Calculated properties

When orthorhombic CsAuSe (Cmcm) (+3.6% [100] uniaxial strain) is calculated with HSE06@PBE, the theoretical bandgap is 2.6 eV.
When monoclinic HfCrO₅ (Pm) is calculated with DFT-PBE (remark: doubtful), the ⟨d⟩ from the Cr site to its 6 NNs is 1.878 Å.
We ran DFT-PBEsol on InAlPAs (P3m1) (+0.5% biaxial strain in the (0001) plane) and found that its a is 4.099 Å, its lattice parameter c is 6.677 Å, its ρ_calc is 4.233 g/cm^3, its mean nearest-neighbor separation is 2.440 Å, its minimum first-shell distance around In is 2.530 Å and its d_max from In to its first coordination shell is 2.636 Å.
When monoclinic Au₃Fe (C2/m) is calculated with SevenNet-0 (machine-learned potential) (remark: doubtful: it relaxed to a cell whose proportions differ from the given one's by over 8%), the G_VRH is 19.94 GPa, the polycrystalline Young's modulus (Hill) is 56.45 GPa, the Hill-averaged Poisson ratio is 0.416, the speed of sound (longitudinal, polycrystalline) is 2.930 km s⁻¹, the shear sound speed (polycrystalline) is 1.112 km s⁻¹ and the Debye temperature from elastic constants is 147.1 K.
When a 2D form of In₃GaSe₄ (+4% in-plane biaxial strain) is calculated with HSE06@PBE, the EA is 4.5 eV.
We ran rVV10 on monoclinic Nb₂Ta₃C₅ (C2/m) and found that its near-Fermi-level density of states (DOS, window half-width ≈ 0.2 eV) is 0.349 states/eV per atom.
We ran PBE+D3(BJ) on monoclinic WMo₃S₈ (Cm) (+1% [001] uniaxial strain) and found that its static k value is 13.
When β-silicon carbide (+3% biaxial (111) strain at constant perpendicular cell length) is calculated with PBE+D3, the hole eff. mass (directional harmonic avg.) is 0.496 m_e, the energy relative to the unstrained structure is 31.18 meV per atom and the mean in-plane stress σ∥ (positive = tensile) is 15.67 GPa. Experiment gives unstrained SiC (3C, F-43m) a hole mass of 0.45 m_e.
We ran PET-MAD-S 1.6 (machine-learned potential) on orthorhombic TaNbP₂ (Imm2) (uniaxial [010] strain of +2.25%, laterally clamped) and found that its energy relative to the unstrained structure is 7.564 meV per atom and its longitudinal stress in uniaxial tension (+) or compression (−) is 6.652 GPa.
We ran PBE0 on GaN (gallium(III) nitride) and found that its theoretical bandgap is 3.7 eV. In the lab, GaN (P63mc) shows a band gap of 3.4 eV (hexagonal).
When trigonal MgZn₃O₄ (P3m1) is calculated with GW (G₀W₀@PBEsol), the theoretical bandgap is 2.5 eV. In the lab, Mg0.25Zn0.75O (alloy, wurtzite, P63mc) shows a band gap of 3.8 eV (film, 300 K, optical absorption).
When trigonal YAl₄BN₆ (P3m1) (at p = 3 GPa) is calculated with DFT-PBE, the volume change is -1.663 %.
When hexagonal InAlO₃ (P6₃/mmc) is calculated with DFT-PBE (remark: doubtful), the double refraction (ne − no) is -0.049.
We ran r²SCAN+rVV10 on monoclinic La₂V₂O₉ (C2/m) and found that its near-Fermi-level density of states (DOS, window half-width ≈ 0.4 eV) is 0.083 states/eV per atom.
When tetragonal KScNb₂O₆ (P4/mmm) is calculated with SevenNet-l3i5 (machine-learned potential), the E_form is -2.4 eV atom⁻¹.
We ran DFT (LDA) on PbCr2SnO6 (P4mm) (remark: doubtful: it includes the strain energy of another functional's geometry) and found that its E_form is -1.9 eV atom⁻¹.